DFT results

According to r2SCAN+rVV10, Pb3Bi2Te6 [#12] has a ΔEf of -0.35 eV atom⁻¹.
At the r2SCAN+U level, NbV3O8 [Cm] shows a bulk modulus K of 166 GPa.
According to r2SCAN, from the Fermi surface, Pr22ThOs7Tl4 [P63mc] has an average plasma frequency ωp of 0.85 eV.
According to r²SCAN, the (10-14) MgZrN2 surface [#166] has a surface energy of 1.27 J/m2.
At the r2SCAN+rVV10 level, Li2GeSe3 [#9] shows a mass density of 3.86 g/cm^3, a formation energy with respect to competing phases of 6 meV per atom and a crystal binding energy relative to isolated atoms of 3.46 eV atom⁻¹.
At the r2SCAN+rVV10 level, Ba2SrMgTe2S3 [P21/m] shows a magnetization M of 0.00 μB per atom.
According to r²SCAN, the (011) ordered SnSe0.5S0.5 surface [#31] has a surface energy of 0.23 J/m2.
According to GGA-PBEsol, the (10-10) Zr4InC3 surface [#194] has a surface energy of 2.04 J/m2.
At the a thermal average over PBEsol's bands (fitted to HSE06's, with spin-orbit coupling) level, RbRhTe2 [#164] shows an electron conductivity effective mass (HSE06) of 0.305 m₀.
At the ensemble Monte Carlo (on r2SCAN's valleys corrected by HSE06) level, AlVO4 [Cmcm] (bands: hse06, direction: fastest, kelvin: 300, field: 100, length: 50) (remark: with couplings borrowed from higher states) shows a maximum electron drift velocity of 0.39 10⁷ cm/s, an electric field to reach 90% of the maximum electron drift velocity of 2300 kV/cm, a drop in electron drift velocity from its peak to its value at twice the peak field of 0.00 %, a drift velocity of electrons in an electric field of 100 kV/cm of 0.05 10⁷ cm/s, an average energy per electron in an electric field of 100 kV/cm of 0.043 eV and a transient electron drift velocity averaged over the initial 50 nm at 100 kV/cm of 0.05 10⁷ cm/s.
At the r2SCAN, quasi-harmonic to first order level, PdBi [P63/mmc] shows a r²SCAN orientation-averaged coefficient of linear thermal expansion at 300 K of 13.2 ×10⁻⁶ K⁻¹, a mean αL (r²SCAN, 300–1000 K) of 13.5 ×10⁻⁶ K⁻¹, an average Grüneisen parameter at 300 K (r2SCAN) of 2.14 and a thermal pressure coefficient αK_T at 300 K calculated with r²SCAN of 3.88 MPa/K.
At the PBEsol with the coupling to phonons, with spin-orbit coupling level, Hf4TaMo7 [#166] shows a linear specific heat coefficient including spin-orbit effects of 18.18 mJ/(mol K²).
According to r²SCAN, the (01-11) K2PbF6 surface [#164] has an ionisation energy of 9.28 eV.
At the HSE level, PbLaCuSe3 [#62] shows a calculated energy band gap of 1.72 eV.
According to r²SCAN, PtSi2 [#205] has a calculated energy band gap of 0.00 eV.
According to isotropic Eliashberg theory in r2SCAN, Ho4NiGa12 [#229] has a superconducting transition temperature from isotropic Eliashberg theory of 0.0 K.
According to r²SCAN, VB2 [#141] has a cell volume per atom of 7.8 Å^3/atom. Measurements on VB2 (P6/mmm) find a volume of 7.82 Å³/atom (diffraction).
According to r²SCAN, Mg31ZnO32 [Pm-3m] has a rigidity modulus of 133 GPa and a tensile modulus of 315 GPa.
According to HSE, CsMgF3 [#166] has a calculated minimum direct band gap of 9.01 eV, a mass density of 4.32 g/cm^3 and a formation energy with respect to competing phases of 6 meV per atom.
According to Boltzmann equation in r2SCAN, monoclinic Gd2O3 [C2/m] has a relative coherence contribution to the lattice thermal conductivity at 300 K (BTE, r2SCAN) of 16.80 % and a mode-averaged phonon linewidth normalized by frequency at 300 K with the r2SCAN meta-GGA of 5.1 %.
According to r²SCAN, Sc6Sb2SeBr6 [P-31m] has a ΔEf of -1.61 eV atom⁻¹.
At the HSE level, BaIr2B2 [#139] shows a calculated energy band gap of 0.00 eV.
At the r²SCAN level, zinc blende CdTe shows an ion-clamped dielectric constant (r²SCAN) of 7.49. In the lab, it shows an electronic permittivity of 7.2 (optical dielectric constant).
At the perturbation theory (r2SCAN) level, ZrI2 [#194] (temperature: 600, bands: hse06, carriers: electrons, doping: 19) shows a high-frequency dielectric constant used as input to AMSET of 11.2.